{"compound": "MgAl2P2", "space_group": "P63/mmc", "method": "PBEsol+D3", "elastic stiffness constant C44 [GPa]": 36.08, "Poisson's ratio ν_H in the Hill approximation": 0.250, "speed of sound (longitudinal, polycrystalline) [km s⁻¹]": 7.560, "isotropic aggregate V_S [km s⁻¹]": 4.366, "Debye temperature (elastic) [K]": 540.6}
{"compound": "GaN", "space_group": "P4_2/mnm, No. 136", "measured": "GaN (P63mc): longitudinal speed of sound = 7.799 km/s (single crystal, average of measured single-crystal elastic constants), transverse speed of sound = 4.44 km/s (from the single-crystal elastic constants); GaN (wurtzite, P63mc): Poisson's ratio = 0.23, microindentation hardness = 10.2 GPa, Debye temperature = 600 K", "method": "MACE-MPA-0 (machine-learned potential)", "elastic stiffness constant C44 [GPa]": 82.14, "Poisson's ratio ν_H in the Hill approximation": 0.253, "theoretical Vickers hardness (H_v, empirical model) [GPa]": 12.27, "speed of sound (longitudinal, polycrystalline) [km s⁻¹]": 6.547, "isotropic aggregate V_S [km s⁻¹]": 3.768, "Debye temperature (elastic) [K]": 541.9}